First-principles data

## FeO (Cmcm)
r2SCAN+U results
largest atomic moment: 3.44 μB
magnetisation: 0.00 T
lead of parallel spins over the best other order: -36 meV per magnetic atom
measured: FeO (Fm-3m): ordered moment 4.03 μB (for Fe, for the composition Fe₀.₉₉O, at 8 K, by neutron diffraction, on a powder)

## Cu$_7$O$_8$ (P2/m)
DFT-r2SCAN results
remark: the magnetic order is undecided
largest atomic moment: 0.62 μB
magnetisation: 0.16 T
size of the spin polarisation at Fermi level: 34 %